First-principles data

crystal; symmetry; case; functional; result; observed
BiSbS3; -; 2D sheet, ε_biax = +3% in plane; SCAN; mean electron mass 0.15 m_e; -
BaZrAl8; C2/m; uniaxial [010] strain of +3.6%, laterally clamped; MACE-MPA-0 (machine-learned potential); "energy relative to the unstrained cell 6.644 meV/atom; uniaxial stress, positive in tension 2.686 GPa"; -
antiperovskite Sc3InC; Pm-3m; -; PET-OMat-S (machine-learned potential); volume 18.9 Å³/atom; -
TaReB4; P-6m2; -; SevenNet-l3i5 (machine-learned potential); lowest optical phonon at the zone centre (negative if imaginary) -197.5 cm⁻¹; -
ZrP2S6; Fdd2; -; PBEsol; "density 2.328 g/cm³; mean distance to the nearest neighbour 2.089 Å; lattice constant a 7.831 Å; lattice constant b 11.53 Å; lattice constant c 21.84 Å; mean distance from the Zr site to its 6 nearest neighbours 2.554 Å"; -
Zr4C3N; R-3m; -; revTPSS; density of states within about 0.2 eV of the Fermi level 0.168 states/eV per atom; -
BaVO2S; Pmm2; ferromagnetic (100) planes stacked antiferromagnetically; PBEsol; "density 5.073 g/cm³; mean distance to the nearest neighbour 2.134 Å"; -
Co5Cu3; Fmm2; -; MEAM (force field); "shear modulus (Hill average) 70.01 GPa; Young's modulus (Hill average) 187.3 GPa"; -
EuRh2Zn10; Cmcm; -; PBE+U; largest spin moment on one atom 6.720 μB; -
moncheite (PtTe2); -; P = 1.5 GPa; PBE+D3(BJ); volume 23.6 Å³/atom; PtTe2 (P-3m1) at ambient pressure: volume = 24.43 Å³/atom (diffraction)
SnSiO4; Cmmm; -; LDA+U; volume 9.8 Å³/atom; -
ZrNbN2; P4/mmm; (110) biaxial strain, ε = -3.6%; PBE; "density of states within about 0.2 eV of the Fermi level 0.408 states/eV per atom; mean Fermi velocity 8.544 10⁵ m/s; energy relative to the unstrained cell 68.39 meV/atom; mean in-plane stress, positive in tension -29.54 GPa"; -
Ti3Sn; Fm-3m; -; PW91; "density of states within about 0.2 eV of the Fermi level 1.156 states/eV per atom; mean Fermi velocity 1.843 10⁵ m/s"; -
GeS; -; 2D sheet; PBE; mean electron mass 0.31 m_e; -
CoIr2; P-3m1; (0001) biaxial strain, ε = +1%; PBEsol; volume 13.2 Å³/atom; -
LiNbO3-type MgSnO3; -; -; MACE-MPA-0 (machine-learned potential); volume 11.5 Å³/atom; -